First-principles data

With PBEsol, we obtain for tetragonal Al4Cu2Fe [I4/mmm] an atomic volume of 13.7 Å³ per atom.

Calculations on tetragonal Ni2LiP2 [I4/mmm] (+3% biaxial strain in the (001) plane) with HSE06 yield an atomic volume of 13.1 Å³ per atom. Experiment gives unstrained Ni2LiP2 (I4/mmm) a volume of 13.04 Å³/atom (diffraction).

With r2SCAN, we obtain for tetragonal ScMgNO [P4/mmm] (-1.2% uniaxial strain along [001]) an atomic volume of 10.5 Å³ per atom.

Calculations on rhombohedral MgBa3O4 [R-3c] with MACE-MPA-0 (machine-learned potential) yield an atomic volume of 19.6 Å³ per atom.